Calculated properties

When La2CuTiSe5 [Cmc21] is calculated with HSE06, the calculated lowest direct bandgap is 1.37 eV.
When C7H6BrNO [P212121] is calculated with HSE06, the calculated lowest direct bandgap is 4.01 eV and the calculated fundamental gap including spin–orbit effects is 3.84 eV.
When Na2U2SnSe6 [C2/m] is calculated with HSE06, the calculated lowest direct bandgap is 1.81 eV.
We ran r2SCAN+rVV10 on PbAtBr2 [C2/m] and found that its calculated lowest direct bandgap is 1.55 eV, its calculated fundamental gap including spin–orbit effects is 1.06 eV and its calculated direct band gap with SOC is 1.14 eV.
When K3NaW2O8 [C2/c] is calculated with HSE06, the calculated lowest direct bandgap is 6.55 eV, the calculated fundamental gap including spin–orbit effects is 6.55 eV and the calculated direct band gap with SOC is 6.55 eV.
When TlBaMnBr5 [C2/c] is calculated with r2SCAN+U+rVV10, the calculated lowest direct bandgap is 4.36 eV and the calculated fundamental gap including spin–orbit effects is 3.93 eV.
When Ba2AlSbTe5 [Cmc21] is calculated with HSE06, the calculated lowest direct bandgap is 1.91 eV, the calculated fundamental gap including spin–orbit effects is 1.37 eV and the calculated direct band gap with SOC is 1.67 eV.
We ran HSE06 on Ag2SiS3 [P21/c] and found that its calculated lowest direct bandgap is 2.72 eV and its calculated fundamental gap including spin–orbit effects is 2.51 eV.
When Ba4CoNbO8 [Cmmm] is calculated with HSE06, the calculated lowest direct bandgap is 3.15 eV.
We ran HSE06 on Fr3AlH6 [Fm-3m] and found that its calculated lowest direct bandgap is 3.70 eV, its calculated fundamental gap including spin–orbit effects is 2.92 eV and its calculated direct band gap with SOC is 3.71 eV.
When HgInSeI [P3m1] is calculated with HSE06, the calculated lowest direct bandgap is 1.36 eV, the calculated fundamental gap including spin–orbit effects is 1.23 eV and the calculated direct band gap with SOC is 1.23 eV.
We ran HSE06 on SrCoF4 [P21] and found that its calculated lowest direct bandgap is 5.15 eV.
When SrRuO4 [I41/amd] is calculated with HSE06, the calculated lowest direct bandgap is 2.64 eV.
We ran r²SCAN on SrNb2V2O11 [R-3m] and found that its calculated lowest direct bandgap is 2.62 eV. Experiment gives SrNb2V2O11 (Cm) a band gap of 2.01 eV (powder, UV-vis diffuse reflectance).
When Rb3PbMn2F9 [P-3m1] is calculated with r2SCAN+U, the calculated lowest direct bandgap is 4.31 eV and the calculated fundamental gap including spin–orbit effects is 3.54 eV.
When PbFCl-type PrOCl is calculated with HSE06 (remark: 4f levels left out), the calculated lowest direct bandgap is 5.99 eV.
We ran HSE06 on BaCaHgP2 [Cmc21] and found that its calculated lowest direct bandgap is 1.18 eV, its calculated fundamental gap including spin–orbit effects is 1.18 eV and its calculated direct band gap with SOC is 1.18 eV.
We ran HSE06 on KZnBe2F8 [R-3] and found that its calculated lowest direct bandgap is 0.08 eV.
When Ba3Al2Bi4 [C2/c] is calculated with HSE06, the calculated lowest direct bandgap is 0.79 eV, the calculated fundamental gap including spin–orbit effects is 0.32 eV and the calculated direct band gap with SOC is 0.32 eV.
When Cs2KNa2ReO6 [C2/m] is calculated with HSE06, the calculated lowest direct bandgap is 3.68 eV, the calculated fundamental gap including spin–orbit effects is 3.55 eV and the calculated direct band gap with SOC is 3.63 eV.
We ran HSE06 on SrMnPtO6 [P312] and found that its calculated lowest direct bandgap is 1.26 eV.
When TlCu2MoCl8 [P-1] is calculated with HSE06, the calculated lowest direct bandgap is 0.87 eV.
When BaSr2BiN [P4/mmm] is calculated with HSE06, the calculated lowest direct bandgap is 0.44 eV, the calculated fundamental gap including spin–orbit effects is 0.27 eV and the calculated direct band gap with SOC is 0.27 eV.
When SrBiAlS4 [P21/m] is calculated with HSE06, the calculated lowest direct bandgap is 2.70 eV, the calculated fundamental gap including spin–orbit effects is 2.20 eV and the calculated direct band gap with SOC is 2.27 eV.
When FeMoTe2 [P3m1] is calculated with HSE06, the calculated lowest direct bandgap is 0.68 eV.
When MnScF5 [C2/c] is calculated with r2SCAN+U, the calculated lowest direct bandgap is 4.56 eV.
We ran r2SCAN+rVV10 on KF·2H2O [Pmc21] and found that its calculated lowest direct bandgap is 6.06 eV.
When Cs2CuCl3F [Immm] is calculated with HSE06, the calculated lowest direct bandgap is 3.01 eV.
When Sr3CaI8 [R-3m] is calculated with HSE06, the calculated lowest direct bandgap is 4.50 eV, the calculated fundamental gap including spin–orbit effects is 4.22 eV and the calculated direct band gap with SOC is 4.22 eV.
When LaOsO5 [C2/c] is calculated with HSE06, the calculated lowest direct bandgap is 1.86 eV.
We ran r²SCAN on Ag2NbV2S6 [P-1] and found that its calculated lowest direct bandgap is 0.42 eV.
When C9H18B10 [P-1] is calculated with r2SCAN+rVV10, the calculated lowest direct bandgap is 3.72 eV.